Simulation summary

Al₅GaAs₃Sb₃ (Pmm2, #25), tin on the antimony site (Sn_Sb) (site 1 of 3), 1 of 6 replaced
functional: LDA
remark: doubtful: it includes the strain energy of another functional's geometry
substitutional energy: 0.97 eV

Ta2NbMo8 (C2/m), (001) surface, 13.7 Å film
functional: HSE06
theoretical E_g: 0.00 eV

tetragonal caesium pertechnetate, (001) face, 13.9 Å thick layer
functional: rSCAN
remark: doubtful: it includes the strain energy of another functional's geometry
surface energy γ: 0.13 J m-2

strontium yttrate (Cmcm, #63), sodium on the strontium site (Na_Sr), 1 of 4 replaced
functional: SCAN+rVV10
theoretical largest gap near E_F: 3.674 eV
theoretical energy separation between the highest filled and lowest empty states: 0.000 eV
expt.: undoped SrY2O4 (Pnma): band gap = 6.1 eV (vacuum-ultraviolet reflectance)

Nb₂B (Pnnm, #58)
functional: PBEsol+DMFT
largest screened d-shell local moment in the paramagnetic phase: 0.098 μ_B
largest unscreened (instantaneous) d-shell local moment: 1.714 μ_B
quasiparticle mass renormalisation: 1.105

Ti₃S₄Se₂ (P3m1, #156), phosphorus on the selenium site (P_Se) (site 2 of 2), 1 of 8 replaced
functional: r²SCAN+SOC
remark: doubtful: it includes the strain energy of another functional's geometry
substitutional energy: 1.87 eV

TiSiC₂ (P-4m2, #115), neutral silicon vacancy defect (Vac_Si), relative to the pure elements, supercell of 32 atoms
functional: MACE-MPA-0+D3(BJ) (machine-learned potential)
defect formation enthalpy ΔH_f: 5.54 eV

Pd2Ni (I4/mmm), (100) surface, 4.1 Å film
functional: r2SCAN
magnetic moment per atom: 0.60 Bohr magnetons per atom

BiBaLi (P4/nmm, #129), (100) face, 14.9 Å thick layer
functional: r2SCAN
ionization energy: 2.87 eV

Cu₃Au (I4/mmm, #139)
functional: r2SCAN
formation energy from the elements: -0.04 eV per atom
expt.: Cu3Au (phase not stated): formation enthalpy = -6.84 kcal/mol (298.15 K)

Cu₅Pd₆V (Cmmm, #65), (010) face, 17.5 Å thick layer
functional: r2SCAN
mean density of states in a window of roughly ±0.2 eV centred on E_F: 0.509 states/eV per atom

CsPS₃ (Immm, #71)
functional: PET-MAD-S 1.6 (machine-learned potential)
V/N: 31.1 Å³ per atom

SnFeNbLi (F-43m, #216), osmium on the iron site (Os_Fe), 1 of 8 replaced
functional: r2SCAN
theoretical largest gap near E_F: 0.749 eV
theoretical energy separation between the highest filled and lowest empty states: 0.749 eV

Ga₄Au₂Sc₃ (C2/m, #12), (001) face, 21.9 Å thick layer
functional: r2SCAN
E_vac − E_F: 4.12 eV

germanium oxide (Pnma, #62), (100) face, 9.7 Å thick layer
functional: PBEsol+D3
ionization energy: 6.86 eV

Ni2H (P-3m1)
functional: PBEsol
mean density of states in a window of roughly ±0.4 eV centred on E_F: 1.428 states/eV per atom
spin polarisation of the electronic states near the Fermi level: -16.42 %
largest local spin magnetic moment μ_spin: 0.148 μ_B